Computed values

1. MgPd₂Ga [P6₃/mmc]: HSE06 mean density of states in a window of roughly ±0.4 eV centred on E_F 0.309 states/eV per atom
2. Ag₂Al₂STe₃ [C2]: PET-OMAD-S (machine-learned potential) B_0 49 GPa
3. zircon-type ytterbium orthovanadate, Ti substituting for Yb (Ti_Yb), 1 in 6: PBEsol (remark: 4f moments left out) mean density of states in a window of roughly ±0.4 eV centred on E_F 0.101 states/eV per atom, spin polarization near E_F 37.33 %, net magnetic moment of the simulation cell (spin only) 0.963 μB, largest atomic spin magnetic moment 0.610 μB
4. Mg₈Bi [I4/mmm]: SevenNet-0 (machine-learned potential) volume 24 Å³/atom
5. ZnTiO₃ (zinc metatitanate) [P1̄], (110) facet, 11.7 Å film: r²SCAN+D3(BJ) E_vac − E_VBM 6.3 eV
6. AgAlO2 [Pna21], Ga substituting for Al, 1 in 8: HSE06 theoretical widest gap in the density of states around E_F 2.312 eV, theoretical E_LUMO − E_HOMO 2.312 eV; vs experimental value: undoped AgAlO2 (Pna21): band gap 2.83 eV
7. LaZnAl [C2/m], (110) surface, 7.9 Å film: v2-sregTM theoretical band-gap energy 0.0 eV
8. CaPdAu [C2/m]: r²SCAN mean density of states in a window of roughly ±0.4 eV centred on E_F 0.338 states/eV per atom
9. Co₂Cu₂Al₃ [Cm], neutral Co on the Al site (Co_Al) (next to 2 Al, 5 Co and 3 Cu), 35-atom cell: r²SCAN mean outward NN displacement Δr around the defect -0.031 Å, greatest distance moved by any host atom 0.139 Å
10. BaAgBiS₃(100) slab [P2₁/m], 8.2 Å film: PBEsol E_vac − E_VBM 5.0 eV
11. Ag₆InSb [I4/mmm]: optB86b-vdW mean density of states in a window of roughly ±0.4 eV centred on E_F 0.273 states/eV per atom
12. PbFCl-type BaFI(100) slab, 6.9 Å film: HSE06 E_vac − E_VBM 5.5 eV